Computed values

gallium zinc antimonide (GaZnSb) (F4̄3m) / PBEsol / bulk modulus: 55 GPa
HfTaZr2Nb2N6 (P3m1), 1 + 1 superlattice / PBE / mass density: 9.880 g/cm3 / mean nearest-neighbour (NN) spacing: 2.229 Å / length of lattice vector a: 3.177 Å / lattice parameter c: 15.61 Å / average bond length from Hf to its 6 closest atoms: 2.242 Å / average bond length from Ta to its 6 closest atoms: 2.204 Å
MoSSe, free-standing 2D crystal / r2SCAN (remark: doubtful) / conduction band minimum below the vacuum level: 3.7 eV
tantalum nitride (Ta₂N) (R3̄m) / LDA / enthalpy of formation: -1.0 eV per atom [experiment: Ta2N (phase not stated): formation enthalpy = -270.3 kJ/mol (298.15 K)]
tungsten germanide (WGe₂) (I4/mmm) / PET-MAD-S 1.6 (machine-learned potential) / enthalpy of formation: 0.1 eV per atom
HfSeS (P3̄m1), 2 + 2 superlattice / PET-OMAD-S+D3(BJ) (machine-learned potential) / elastic stiffness c44: 22.34 GPa / Poisson's ratio (Hill): 0.202
iron platinum boride (Fe₂PtB₃) (Cmcm) / r2SCAN (remark: not the ground state) / largest single-site spin moment (m_max): 1.651 μB
ZrTaCP (P4/mmm) / MACE-MPA-0 (machine-learned potential) / enthalpy of formation: -0.5 eV per atom
InGaO₃ II / WC / V/N: 12 Å³/atom [experiment: volume = 11.42 Å³/atom (diffraction)]
In2Al2AsPSb2 (Pmm2), 1 + 1 superlattice / PET-MAD-S 1.6 (machine-learned potential) / bulk modulus: 56 GPa
indium selenide (InSe), free-standing 2D crystal / PET-OMat-S+D3(BJ) (machine-learned potential) / enthalpy of formation: -0.4 eV per atom
magnesium cadmium zinc telluride (MgCdZn₂Te₄) (P3m1), 1 + 1 superlattice / PBEsol / electron effective mass: 0.10 m0